Calculated properties

r2SCAN+rVV10 gives AgHg2BS4 (Pmn21) an average volume per atom of 20.5 A^3/atom.
r2SCAN+rVV10 gives MgO (magnesia) an average volume per atom of 9.2 A^3/atom. Experimentally, MgO (Fm-3m) has a volume of 9.35 Å³/atom (300 K, diffraction).
r²SCAN predicts that orthorhombic Sr₅TaN₅ (#57) has an average volume per atom of 19.1 A^3/atom.
r²SCAN predicts that monoclinic Ti₄Ta₂C₅ (#12) has an average volume per atom of 11.4 A^3/atom.
r²SCAN gives HgGeN2 (Pna21) an average volume per atom of 13.5 A^3/atom.
r2SCAN+rVV10 gives rhombohedral InPF₆ (#148) an average volume per atom of 13.8 A^3/atom.
r²SCAN gives monoclinic OsAs₄ (#12) an average volume per atom of 19.6 A^3/atom.
r2SCAN+rVV10 gives cubic La₃ZnO (#221) an average volume per atom of 25.0 A^3/atom.
r2SCAN+rVV10 gives KNaTiO3 (C2/c) an average volume per atom of 14.0 A^3/atom.
r²SCAN gives hexagonal Nb₂Sn (#194) an average volume per atom of 19.1 A^3/atom.
r²SCAN predicts that tetragonal Rb₃MnH₅ (#140) has an average volume per atom of 20.9 A^3/atom.
r2SCAN+rVV10 predicts that K2PtCl6-type cesium hexachlorotechnetate(IV) has an average volume per atom of 29.1 A^3/atom.
r²SCAN predicts that Zr2NiAs (P21/m) has an average volume per atom of 17.6 A^3/atom.
r²SCAN gives orthorhombic Sc₆Fe₂Hg (#71) an average volume per atom of 20.6 A^3/atom.
r²SCAN predicts that strontianite (strontium carbonate) (#62) has an average volume per atom of 12.9 A^3/atom. Measurements on SrCO3 (Pnma) find a volume of 12.84 Å³/atom (diffraction).
r²SCAN gives orthorhombic LiScVO₄ (#74) an average volume per atom of 11.0 A^3/atom.
r²SCAN predicts that Ag3Se4Cl (R3m) has an average volume per atom of 27.2 A^3/atom.
HSEsol predicts that chalcopyrite magnesium silicon arsenide has an average volume per atom of 23.0 A^3/atom.
optB88-vdW gives orthorhombic DyICl₂ (#63) an average volume per atom of 28.0 A^3/atom.
r2SCAN+rVV10 gives monoclinic GeSi₂Te₆ (#15) an average volume per atom of 33.1 A^3/atom.
r²SCAN predicts that NaSr4Ge3 (I4/mcm) has an average volume per atom of 32.0 A^3/atom.
r2SCAN+rVV10 gives cubic ZnSc₂S₄ (#227) an average volume per atom of 20.4 A^3/atom.
r2SCAN+U predicts that NbVO4 (C2/m) has an average volume per atom of 12.8 A^3/atom.
r²SCAN gives SrMg2Ga2N4 (Cm) an average volume per atom of 12.8 A^3/atom.